Q: What does the Wannier-Mott model (on r2SCAN's masses and permittivity) give for Li2ZnGe (#216)?
A: The exciton radius in the hydrogenic Wannier-Mott model is 268.9 angstrom and the Eb (Wannier-Mott) is 0.001 eV.

Task: estimate the G0W0 with spin-orbit coupling result for lanarkite-type Pb2MoO5.
Answer: calculated electronic band gap 4.46 eV
In experiments on Pb2MoO5 (C2/m), the band gap is 4.25 eV (single crystal, optical absorption edge).

Task: estimate the harmonic phonons (r2SCAN+U, with PBEsol+U's Born charges) result for Li2CuCoO4 (P2/m).
Answer: lowest q = 0 optical phonon wavenumber at the r2SCAN+U level (negative for an unstable mode) 221 1/cm, r2SCAN+U wavenumber of the highest optical mode at Γ excluding the non-analytical term 587 1/cm, wavenumber of the softest cell-doubling mode from r²SCAN+U (negative when imaginary) 84 1/cm, wavenumber of the largest imaginary mode at the r²SCAN+U level (written as negative, 0 if absent) 0 1/cm, maximum phonon frequency ω_max calculated with r²SCAN+U 636 1/cm and r²SCAN+U mean phonon frequency ⟨ω⟩ 396 1/cm

Q: What does r2SCAN meta-GGA give for PdBi2 (Fm-3m)?
A: The phonon-limited electrical resistivity at room temperature in the lowest-resistivity direction is 11.47 uOhm cm, the ratio of the resistivity along the least conductive direction to that along the most conductive is 1.00, the phonon-limited resistivity at 77 K from the Ziman formula (r2SCAN) is 2.51 uOhm cm, the temperature coefficient of the phonon-limited resistivity at room temperature in r2SCAN is 0.341 % per K, the τ_Drude (300 K, r2SCAN) is 12.7 fs and the plasma energy ħω_p (r2SCAN) is 5.80 eV.

Q: What does r2SCAN meta-GGA give for LiCu2 (#139)?
A: The magnetic moment per atom is 0.00 μB/atom.

Q: What does r2SCAN meta-GGA give for Na2MgGeO4 (#31)?
A: The V/N is 13.3 Å³/atom.

Q: What does an optimally tuned hybrid (PBE-based, with a spin-orbit correction) give for alpha-Hg2MoO4 (#15)?
A: The calculated direct–fundamental bandgap difference (optimally tuned hybrid functional) is 0.08 eV.

Task: estimate the r2SCAN with independent particles and HSE06's gap result for Tl2PtBr4 (I4/mmm) (gap: HSE06, wavelength: 589, thickness: 500).
Answer: ion-clamped dielectric constant within the independent-particle approximation (IPA) 4.38

Q: What does HSE06 with spin-orbit coupling give for PdSiS (#29)?
A: The ΔEg (smallest vertical gap minus band gap, HSE06 with SOC) is 0.42 eV and the spin–orbit lowering of the HSE06 gap Eg is 0.01 eV.

Q: What does r2SCAN meta-GGA give for InB5O8(OH)2 (C2)?
A: The ΔHf is -2.24 eV/atom.

Q: What does DD-r2SCANH with spin-orbit coupling give for pyrite-type PtN2?
A: The Eg^dir − Eg (DD-r2SCANH) is 0.30 eV.

Task: estimate the HSE06 with spin-orbit coupling where it matters result for CdI2-type SiS2.
Answer: CBM effective mass 0.39 m0

Q: What does r2SCAN meta-GGA give for Fe2RhPt (#139)?
A: The charge-current spin polarization Pj (majority spin positive) is 0.0 %, the minimum plasma frequency over all directions is 3.42 eV, the free-carrier plasma frequency along the direction where it is highest is 6.00 eV, the electron mean free path–resistivity product λρ_0 is 11.6 10⁻¹⁶ Ω m², the best-axis ρλ product is 6.5 10⁻¹⁶ Ω m² and the (ρλ)_max (worst axis) is 18.8 10⁻¹⁶ Ω m².

Task: estimate the r2SCAN meta-GGA result for Li2Te (#62).
Answer: V/N 21.5 Å³/atom
Measurements on Li2Te (Fm-3m) find a volume of 22.93 Å³/atom (diffraction).

Q: What does HSE06 hybrid DFT give for Cs2BrCl5 (P21/m)?
A: The calculated electronic band gap is 4.12 eV.

Task: estimate the r2SCAN+rVV10 result for LiTlHPO3 (#159).
Answer: calculated density 4.75 g/cm³ and atomization energy per atom 4.39 eV/atom
Experiment gives LiTlHPO3 (monoclinic, C2) a density of 4.91 g/cm³ (single crystal).